First-principles data

When AlGaIn2N4 (P2_1, no. 4) (+4.5% shear strain between [100] and [010]) is calculated with r²SCAN, the calculated smallest direct gap is 1.158 eV.

When YGa3Te4 (I422) is calculated with GGA-PBE, the energy of formation is -0.5 eV/atom.

When Ga3AlAs4 (P-43m, no. 215) (on the lattice of AlIn3As4) is calculated with HSE06, the calculated band gap is 0.5 eV. Experiment gives Ga0.75Al0.25As (alloy, F-43m) a band gap of 1.81 eV (film, 300 K, direct, reflectivity).

When Al3Te4 (Fd-3m, no. 227) is calculated with r²SCAN, the lowest optical phonon at the zone centre (negative if imaginary) is 58.67 cm⁻¹.

We ran LDA on PbCsClBr2 (P4/mmm, no. 123) and found that its volume is 37 Å³/atom.

When Al5InN6 (R3, no. 146) (on the lattice of GaAl5N6) is calculated with GGA-PBE, the mean distance to the nearest neighbour is 1.890 Å and the mean distance from the In site to its 4 nearest neighbours is 2.101 Å.

When Ga7InP5As3 (Cm, no. 8) is calculated with GFN1-xTB (tight binding), the volume is 23 Å³/atom.

When LaBaAgTeO6 (F-43m, no. 216) is calculated with HSE06@PBE, the calculated smallest direct gap is 2.304 eV.

We ran WC on a sheet of MgAl2Se4 and found that its electron affinity is 3.6 eV.

When a sheet of In2Ga2SSe3 is calculated with GGA-PBE (remark: doubtful), the ionization energy is 6.1 eV.

We ran GGA-PBE on FeOsLi2N6 (R-3, no. 148) (at 16 GPa) and found that its net moment is 0.0 μB/atom.

We ran PBE+U on tetragonal PbTiO3 (P4mm) (+2% biaxial strain in the (001) plane, other dimensions held) and found that its calculated smallest direct gap is 2.911 eV.

When GeSiO4 (P321, no. 150) (+2% biaxial strain in the (0001) plane) is calculated with PBE+D3, the calculated smallest direct gap is 3.926 eV.

We ran GGA-PBEsol on Cd8S5Se3 (P3m1, no. 156) and found that its calculated smallest direct gap is 0.556 eV.

When anti-ReO3 Cu3N (-3.6% uniaxial strain along [001]) is calculated with r²SCAN (remark: without LO-TO splitting), the top optical phonon is 830 cm-1. When Cu3N (cubic anti-ReO3, Pm-3m) is measured, the highest zone-centre phonon is 629.1 cm⁻¹ (film, FTIR reflectivity and transmissivity).

We ran GGA-PBE on PbAlLa6 (P4/mmm, no. 123) and found that its energy of formation is -0.3 eV/atom.

We ran HSE06@PBE on Ge2CO6 (C2, no. 5) (+1.5% shear strain between [010] and [100]) and found that its calculated band gap is 5.7 eV.

We ran rigid-ion Morse (force field) on SnSiO4 (P6_3, no. 173) (-2% biaxial strain in the (0001) plane) and found that its volume is 22 Å³/atom.

When Pb2ZrTiO6 (P4mm) (-0.8% biaxial strain in the (001) plane) is calculated with GGA-PBEsol, the lattice constant a is 3.958 Å, the lattice constant c is 8.558 Å, the density is 8.044 g/cm³, the mean distance to the nearest neighbour is 2.055 Å, the shortest distance from Pb to its first shell of neighbours is 2.486 Å and the longest distance from Pb to its first shell of neighbours is 2.526 Å.

When AlBiO3 (P4mm, no. 99) is calculated with PBE+D3(BJ), the density is 7.988 g/cm³, the mean distance to the nearest neighbour is 1.937 Å, the lattice constant a is 3.640 Å, the lattice constant c is 4.455 Å and the shortest distance from Bi to another atom is 2.346 Å. As measured, AlBiO3 (perovskite, R3c) has a density of 8.201 g/cm³ (from unit-cell volume).

We ran r²SCAN on In5P3As2 (Cm, no. 8) (+2.4% uniaxial strain along [010]) and found that its energy relative to the unstrained cell is 4.042 meV/atom and its uniaxial stress, positive in tension is 1.992 GPa.

We ran GGA-PBE on GeHf2N4 (Pm, no. 6) (remark: doubtful) and found that its hole mass (harmonic mean over directions) is 2.233 m_e.

When C14 Cr2Ta (at 20 GPa) is calculated with SevenNet-l3i5 (machine-learned potential), the volume is 13 Å³/atom. Experiment gives Cr2Ta (P63/mmc) at ambient pressure a volume of 14.11 Å³/atom (diffraction).

We ran LAK on Ir2Sr2O5 (P4/mmm, no. 123) and found that its net moment is 0.2 μB/atom.